First-principles data

[HSE06] CaScCuSe3 [P21/m], (001) surface, 16.9 Å film: ⟨d_NN⟩ = 2.620 Å, slab thickness between the outermost nuclei = 14.94 Å, shortest interatomic distance = 2.436 Å
[LDA] Heusler TiPd2Al [Fm-3m], Hf substituting for Ti, 1 in 8 (remark: doubtful: it includes the strain energy of another functional's geometry): substitution energy = -0.24 eV
[PBEsol] WAl₂O₆ [P4₂/mnm, No. 136], substitutional tantalum impurity at the tungsten site, 1 of 4 replaced: theoretical maximum gap around the Fermi energy = 1.675 eV, theoretical energy gap between occupied and unoccupied states = 0.000 eV
[TM] Au(0001) surface [Fm3̄m, No. 225], t_film = 9.8 Å: work function Φ = 5.10 eV; vs experiment: Au (Fm-3m): work function 5.1 eV (approximate value)
[HSE06] BiKSSe [R3m, No. 160]: formation energy = -0.84 eV per atom
[PBEsol] Ga₂PAs(110) surface [Pca2₁, No. 29], t_film = 9.6 Å: IP = 4.84 eV
[PET-OMat-S (machine-learned potential)] NbMnO₄(100) surface [I4̄m2, No. 119], t_film = 7.8 Å: surface energy = 0.36 J/m^2
[BLYP] Co₃Si(100) surface [I4/mmm, No. 139], t_film = 5.3 Å (remark: doubtful: it includes the strain energy of another functional's geometry): surface energy = 1.83 J/m^2
[HSE06] NbTaTi₂N₄ [I4/mmm, No. 139]: electronic density of states near the Fermi level (within about 0.4 eV) = 0.351 states/eV per atom
[SCAN+rVV10] Zn3V2O8 [Cmce], Ag substituting for V, 1 in 4: theoretical maximum gap around the Fermi energy = 1.659 eV, theoretical energy gap between occupied and unoccupied states = 0.000 eV; vs experiment: undoped Zn3V2O8 (Cmce): band gap 2.96 eV (powder, UV-vis absorption edge with integrating sphere)
[HSE06] GeO₂ [I4̄, No. 82], substitutional antimony impurity at the germanium site, 1 of 12 replaced: theoretical maximum gap around the Fermi energy = 2.336 eV, theoretical energy gap between occupied and unoccupied states = 1.976 eV, total magnetic moment per cell = 1 μ_B, maximum spin magnetic moment on a single atom = 0.223 μ_B; vs experiment: undoped GeO2 (rutile, P42/mnm): band gap 4.68 eV
[r2SCAN] PtScMg(101̄0) surface [P6̄2m, No. 189], t_film = 12.3 Å: work function Φ = 3.37 eV
[r2SCAN] Pt2AuCu9 [P4/mmm], neutral Cu vacancy (site 2 of 4), 48-atom cell, from the pure elements: formation energy E_f = 1.39 eV
[PET-OMat-S (machine-learned potential)] FeZr₂Si₂ [P4/mbm, No. 127]: atomic volume = 16.3 Å³/atom
[LDA] Zn₄SSe₃ [P4̄m2, No. 115], substitutional tellurium impurity at the selenium site (site 2 of 2), 1 of 12 replaced: theoretical maximum gap around the Fermi energy = 1.248 eV, theoretical energy gap between occupied and unoccupied states = 1.248 eV
[LDA] PbLi₂GeS₃Se [Cm, No. 8] (remark: doubtful: it includes the strain energy of another functional's geometry): formation energy = -0.87 eV per atom
[HISS] PtTiTe₄ [P3̄m1, No. 164], substitutional antimony impurity at the tellurium site (next to 3 Ti), 1 of 16 replaced (remark: doubtful): electronic density of states near the Fermi level (within about 0.4 eV) = 0.160 states/eV per atom
[BEEF-vdW] Ba3Ga2Si4 [C2/m]: electronic density of states near the Fermi level (within about 0.4 eV) = 0.440 states/eV per atom
[AM05] NiRh₄La₂As₃ [C222, No. 21], substitutional gold impurity at the rhodium site (site 2 of 3), 1 of 12 replaced: electronic density of states near the Fermi level (within about 0.4 eV) = 0.824 states/eV per atom, electron spin polarization in an energy window around E_F = -8.90 %, total magnetic moment per cell = 1.819 μ_B, maximum spin magnetic moment on a single atom = 0.399 μ_B
[BEEF-vdW] NiCoGe, (101̄0) thin film, slab thickness of about 11 Å, indexed in the ordered cell, Co atoms nearest the surface replaced with Pt: net magnetic moment μ = 0.05 μ_B/atom
[PBEsol] Pb₂SSe(110) surface [I4₁/amd, No. 141], t_film = 10.6 Å (remark: doubtful): work function Φ = 4.37 eV
[MACE-MPA-0 (machine-learned potential)] Ir₆MoV [P6̄m2, No. 187]: formation energy = -0.40 eV per atom
[r2SCAN] MgCd2STe2 [Imm2], (010) surface, 6.6 Å film: conduction band minimum below the vacuum level = 3.63 eV
[PBEsol] SnGa₃Cu₄La₂ [P4̄m2, No. 115], neutral antisite tin on the gallium sublattice (4-fold site), 30-atom supercell, referenced to the pure elements: formation energy E_f = 0.04 eV
[r2SCAN+rVV10] ZnCo₂Ge(110) surface [P4/mmm, No. 123], t_film = 6.0 Å: electronic density of states near the Fermi level (within about 0.2 eV) = 0.856 states/eV per atom
[r2SCAN] TaSnO₃(100) surface [C2, No. 5], t_film = 7.7 Å: conduction band minimum below the vacuum level = 5.14 eV
[r2SCAN] Pd₂CoFeAsP [I2₁2₁2₁, No. 24]: electronic density of states near the Fermi level (within about 0.4 eV) = 0.664 states/eV per atom, Hill shear modulus = 51.01 GPa, polycrystalline Young's modulus (Hill) = 139.5 GPa, alloy formation enthalpy from the P4̄m2 parent compounds FeCoPd₂P₂ and FeCoPd₂As₂ = 27.85 meV atom⁻¹, ν (Hill average) = 0.368, longitudinal acoustic velocity (polycrystalline average) = 5.178 km s⁻¹
[SG4] Bi₃Ba₄KO [Fmmm, No. 69], substitutional yttrium impurity at the barium site, 1 of 16 replaced: theoretical maximum gap around the Fermi energy = 0.508 eV
[PBEsol] PtCoIr₂ [P4mm, No. 99], substitutional rhodium impurity at the cobalt site, 1 of 8 replaced: substitution energy = 0.10 eV
[r2SCAN] Al₅Mo [P6₃22, No. 182], substitutional zirconium impurity at the molybdenum site, 1 of 8 replaced: electronic density of states near the Fermi level (within about 0.4 eV) = 0.222 states/eV per atom
[PBEsol] CuLiRbAs [P2₁/m, No. 11]: mass density = 3.816 g/cc, ⟨d_NN⟩ = 2.668 Å, a = 6.273 Å, b lattice parameter = 4.935 Å, lattice parameter c = 6.508 Å, lattice angle β of the conventional cell = 94.17 deg
[r2SCAN+D3(BJ)] AgBO2 [C2/c]: formation energy = -1.63 eV per atom